DFT (r2SCAN) predicts that the (100) surface of Cd6SnO8 (Fm-3m) has a surface formation energy of 0.8 J m-2.

r2SCAN+rVV10 predicts that chalcopyrite CdSnP2 (I-42d) has a κph,a (300 K, r2SCAN BTE) of 16.73 W/m-K, a b-axis κl at room temperature obtained by solving the BTE with the r²SCAN functional of 16.73 W/m-K, a κL,c(300 K) from DFT (r2SCAN) + phonon BTE of 17.03 W/m-K, a phonon mean free path at which the normalized cumulative κL reaches 0.5 (BTE with r2SCAN, T = 300 K) of 327.5 nm, a lattice contribution to the thermal conductivity at room temperature (directional average, single isotope per element, r2SCAN + BTE) of 17.60 W/m-K and a fractional four-phonon contribution to the inverse lifetime of heat-carrying phonons at room temperature from Boltzmann transport theory at the r2SCAN level of 18.0 %. Measurements on it find a thermal conductivity of 14 W/(m K) (chalcopyrite, 300 K).

DFT (r2SCAN) gives α-ditantalum carbide an enthalpy of formation of -0.7 eV/atom. When it is measured, the formation enthalpy is -0.6827 eV/atom (α, hexagonal, 298 K).

DFT (r2SCAN) gives tetragonal SrLa2Se4 (I-42d) a K0 of 58 GPa.

anisotropic Eliashberg theory in r2SCAN predicts that orthorhombic Zr3GeO (Cmcm) has an anisotropic Eliashberg Tc (r2SCAN, with any spin-orbit correction) of 0.2 K.

DFT (r2SCAN) gives the (101) surface plane of orthorhombic FeCoB3 (Cmcm) a surface formation energy of 1.8 J m-2.

DFT (r2SCAN) gives the (114) surface plane of tetragonal MnRhGe4 (I4/mcm) a surface formation energy of 0.8 J m-2.

r2SCAN+DMFT at 600 K with no U on the anions, paramagnetic, from the conductivity under 0.5 eV gives rhombohedral NaTi8O13 (R-3) a DMFT plasma frequency from the optical conductivity below 0.5 eV of 2.01 eV.

DFT (r2SCAN) gives orthorhombic Ca2Au3Ga2 (Cmcm) a K0 of 76 GPa.

QSGW predicts that monoclinic ZnBeSi2N4 (Pc) has a smallest direct gap from quasiparticle self-consistent GW of 7.43 eV.

DFT (r2SCAN) predicts that rhombohedral Cr3N2 (R-3c) has a volumetric mass density of 6.21 g/cc, a formation energy ΔEcp relative to the most competing phases of 233 meV per atom, an E_coh per atom of 4.46 eV/atom and a DOS at EF of 0.36 per eV per atom.

PBE0 gives orthorhombic RaLu2O4 (Cmcm) an εs of 22.

hybrid DFT (HSE06) predicts that monoclinic Cu2ZnSnTe2Se2 (C2) has a calculated Eg of 0.6 eV.

hybrid DFT (HSE06) predicts that orthorhombic gallium orthotantalate (GaTaO4) (Pnc2) has a calculated Eg of 5.1 eV. In experiments on GaTaO4 (P2/c), the band gap is 4.61 eV (powder, diffuse reflectance).

hybrid DFT (HSE06) gives delafossite TmAgO2 a volumetric mass density of 8.11 g/cc and a formation energy ΔEcp relative to the most competing phases of -17 meV per atom.

DFT (r2SCAN) gives the (201) surface of Sc3Se3S (Cm) a surface formation energy of 0.5 J m-2.